First-principles data

| Formula | Symmetry | Case | Method | Result | experiment |
|---|---|---|---|---|---|
| La₃Zr₃Pd₈ | R3 | - | DFT-r2SCAN | theoretical density 8.820 g/cm3; mean nearest-neighbor separation 2.729 Å; a 13.18 Å; unit cell dimension c 5.787 Å; average distance from the Zr site to its 10 nearest neighbors 3.002 Å | - |
| NaIBr | Cm | - | DFT-PBEsol | theoretical density 3.783 g/cm3; mean nearest-neighbor separation 2.877 Å; a 17.65 Å; b-axis length 5.419 Å; unit cell dimension c 10.22 Å; conventional unit cell angle β 124.3 deg | - |
| Sr2NCl | R-3m | - | DFT-r2SCAN | theoretical density 4.039 g/cm3; mean nearest-neighbor separation 2.746 Å; a 3.893 Å; unit cell dimension c 21.12 Å; average distance from the Sr site to its 3 nearest neighbors 2.619 Å | a = 3.889, c = 20.898 Å (diffraction) |
| ordered SrLaSb₀.₇₅As₀.₂₅ | Amm2 | - | DFT-PBEsol | theoretical density 5.744 g/cm3; mean nearest-neighbor separation 3.257 Å; a 6.617 Å; b-axis length 6.606 Å; unit cell dimension c 17.81 Å; average distance from the Sr site to the atoms in its nearest-neighbour shell 3.678 Å | - |
| Pt6CuSb | P4/mmm | P4/mmm order with 67% unlike pairs | DFT-r2SCAN | theoretical density 18.20 g/cm3; mean nearest-neighbor separation 2.752 Å | - |
| Sc₄SiO₈ | C2/m | - | DFT-r2SCAN | theoretical density 3.762 g/cm3; mean nearest-neighbor separation 1.918 Å; a 12.68 Å; b-axis length 3.078 Å; unit cell dimension c 9.458 Å; conventional unit cell angle β 126.6 deg | - |
| Hf2Co4MgZn | Amm2 | - | DFT-PBEsol | theoretical density 10.52 g/cm3; mean nearest-neighbor separation 2.545 Å; a 4.272 Å; b-axis length 5.926 Å; unit cell dimension c 8.515 Å; average distance from the Hf site to its 14 nearest neighbors 2.780 Å | - |
| Ag₅Ni₃ | P2/m | - | DFT-r2SCAN | theoretical density 10.15 g/cm3; mean nearest-neighbor separation 2.558 Å; a 6.924 Å; b-axis length 2.764 Å; unit cell dimension c 6.984 Å; conventional unit cell angle β 118.8 deg | - |
| CdPb4SeTe4 | Imm2 | - | DFT-r2SCAN | theoretical density 7.564 g/cm3; mean nearest-neighbor separation 2.984 Å; a 4.575 Å; b-axis length 31.33 Å; unit cell dimension c 4.689 Å; average distance from the Pb site to its 4 nearest neighbors 3.183 Å | - |
| Pd₃Cu₂ | R3̄m | - | DFT-PBEsol | theoretical density 11.06 g/cm3; mean nearest-neighbor separation 2.570 Å; a 2.687 Å; unit cell dimension c 32.16 Å; average distance from the Pd site to its 12 nearest neighbors 2.703 Å | - |
| Sr₃ZnO₄ | Pm3̄m | - | DFT-PBEsol | theoretical density 5.271 g/cm3; mean nearest-neighbor separation 2.490 Å; a 4.981 Å; average distance from the Zn site to its 6 nearest neighbors 2.490 Å | - |
| CuAgAl₂S₃Te | Cm | - | DFT-HSE06 | theoretical density 4.263 g/cm3; mean nearest-neighbor separation 2.361 Å | - |
| Na₂ScRuO₆ | Fm3̄m | - | DFT-PBEsol | theoretical density 4.001 g/cm3; mean nearest-neighbor separation 2.062 Å; a 7.819 Å; average distance from the Na site to its 12 nearest neighbors 2.766 Å | - |
| perovskite KMgF3 | Pm-3m | - | DFT-r2SCAN | theoretical density 3.193 g/cm3; mean nearest-neighbor separation 2.150 Å; a 3.971 Å; average distance from the Mg site to its 6 nearest neighbors 1.985 Å | density 3.15 g/cm³ (perovskite, single crystal, 293 K, bulk density), a = 3.973 Å (perovskite, cubic or pseudocubic perovskite cell) |
| TbPdC2 | Amm2 | - | DFT-PBEsol | theoretical density 8.953 g/cm3; mean nearest-neighbor separation 1.864 Å; a 3.534 Å; b-axis length 4.751 Å; unit cell dimension c 6.393 Å; average distance from the Pd site to its 4 nearest neighbors 2.097 Å | - |
| CaAu₃Ga | I4mm | - | DFT-PBEsol | theoretical density 11.54 g/cm3; mean nearest-neighbor separation 2.622 Å; a 4.175 Å; unit cell dimension c 11.56 Å; average distance from the Ca site to its 16 nearest neighbors 3.382 Å | - |